First-principles data

Within PBE0@PBE, HgPbI₄ (P3m1) is found to have a computed smallest direct gap of 3.100 eV.

HfSnSi₂O₈ (Imm2) (under biaxial strain of -0.8% in the (001) plane) was studied in HSE06@PBE, where its computed smallest direct gap equals 4.896 eV.

Within PBE+D3, LiNaO₈Cl₂ (Amm2) is found to have a computed smallest direct gap of 5.643 eV.

Within r2SCAN+D3(BJ), W₄S₅Se₃ (Pm) is found to have a computed smallest direct gap of 1.500 eV.

Ge₂As₂Te₅ (P3̄m1) (under biaxial strain of +0.8% in the (0001) plane) was studied in rev-vdW-DF2, where its computed smallest direct gap equals 0.352 eV.

SnGeS2 (Pmn21) (at 4 GPa) was studied in GW (G0W0@PBE), where its computed smallest direct gap equals 1.339 eV.

Within HSE06+D3(BJ)-ATM, Zr₂LaNaO₆ (P4/mmm) is found to have a computed smallest direct gap of 4.883 eV.

indium digermanate (In₂Ge₂O₇) (Fd3̄m) (at 2 GPa) was studied in HSE06@PBE, where its computed smallest direct gap equals 3.137 eV. Measurements on In2Ge2O7 (C2/m) at ambient pressure find a band gap of 4.43 eV.

HfSiC₂ (R3m) was studied in HSE06@PBE, where its computed smallest direct gap equals 2.119 eV.

ZrHfPb₂O₆ (P4mm) (under biaxial strain of -1.6% in the (110) plane) was studied in PBEsol, where its computed smallest direct gap equals 2.362 eV.

TiO2 (P42/nmc) was studied in HSE03, where its computed smallest direct gap equals 3.766 eV. In experiments on TiO2 (anatase, I41/amd), the smallest direct gap is 3.5 eV.

Cd₃PbTe₄ (R3m) was studied in LDA, where its computed smallest direct gap equals 0.860 eV.

barium indium oxide (Ba₂In₂O₅) (Ima2) (under uniaxial strain of +1.5% in the [001] direction, other dimensions fixed) was studied in PBE+D3(BJ), where its computed smallest direct gap equals 0.978 eV. When Ba2In2O5 (Ima2) is measured, the optical gap is 2.94 eV (at an unstated temperature, by diffuse reflectance spectroscopy, on a polycrystal).

Mg₃B₂O₆ (Pnnm) was studied in HSE06@PBE, where its computed smallest direct gap equals 7.351 eV.

Within PBE+D3, CsH₂SbO₄ (P2₁) (under biaxial strain of -0.75% in the (001) plane) is found to have a computed smallest direct gap of 2.908 eV.

Al₃GaZn₂O₈ (Cm) (under uniaxial strain of -3% in the [001] direction, other dimensions fixed) was studied in vdW-DF-C09, where its computed smallest direct gap equals 2.345 eV.

LiNa2CuTe2 (P-6m2) was studied in PBEsol, where its computed smallest direct gap equals 0.689 eV.

Within PBE0@PBE, rhombohedral TaBiBa₂O₆ (under biaxial strain of -1% in the (0001) plane) is found to have a computed smallest direct gap of 4.512 eV. Experiment gives TaBiBa2O6 (R-3) a band gap of 3.2 eV (film, 40 nm, optical absorption).

Al₂BiYO₆ (R32) was studied in HSE06@PBE, where its computed smallest direct gap equals 3.824 eV.

A sheet of platinum disulphide (PtS₂) was studied in GFN1-xTB (tight binding), where its computed smallest direct gap equals 1.569 eV.

In3GaAl2N6 (Cm) was studied in HSE06@PBE, where its computed smallest direct gap equals 1.854 eV.

Within HSE06, Ga3P2Sb (P3m1) (remark: doubtful: the step to a band edge, which was taken from another method's bands, may not hold here) is found to have a computed smallest direct gap of 0.407 eV. When Ga3P2Sb (alloy, F-43m) is measured, the band gap is 1.7 eV (film, spectroscopic ellipsometry).

Within PBE, Ga2AlAs3 (P3m1) (+2.4% biaxial strain in the (0001) plane, other dimensions held) (remark: doubtful: the gap is so narrow that the bands may be crossed or inverted) is found to have a computed smallest direct gap of 0.113 eV.

rutile magnesium difluoride (-4.5% strain applied along the [100] axis) was studied in PBEsol, where its computed smallest direct gap equals 6.987 eV. Experiment gives unstrained MgF2 (P42/mnm) a band gap of 12.4 eV (reflectance).